orthorhombic UGe2 (uranium digermanide) (Cmmm, No. 65) (+1.5% equibiaxial strain in (100)) was studied in HSE06, where its DOS near E_F (about ±0.2 eV) equals 0.423 states/eV per atom, its spin polarization near the Fermi level equals 1.10 % and its maximum local spin moment equals 1.786 μ_B. In the lab, unstrained UGe2 (orthorhombic, Cmmm) shows an ordered moment of 1.48 μB (for U).
monoclinic Pd2 Pt1 Zn6 (C2/m, No. 12) (-2.25% equibiaxial strain in (001)) was studied in r²SCAN, where its lattice parameter a equals 8.734 Å, its b lattice parameter equals 3.784 Å, its c-axis lattice parameter equals 8.110 Å, its density ρ equals 10.64 g/cc, its average nearest-neighbor distance equals 2.592 Å and its shortest Pd–X distance (X in the first shell) equals 2.572 Å.
rhombohedral Mg1 N2 Ti1 (R-3m, No. 166) was studied in PBEsol, where its K_0 equals 213 GPa.
rhombohedral I2 La2 Pb1 (R-3m, No. 166) (+1% equibiaxial strain in (001)) was studied in HLE17, where its optical absorption threshold at 10 per micron equals 0.778 eV, its spectral reflectance at 589 nm equals 15.91 %, its index of refraction n for 589 nm light equals 2.049, its Im(ñ) at 589 nm equals 0.671, its index of refraction n for 193 nm light equals 1.682 and its Im(ñ) at 193 nm equals 1.403.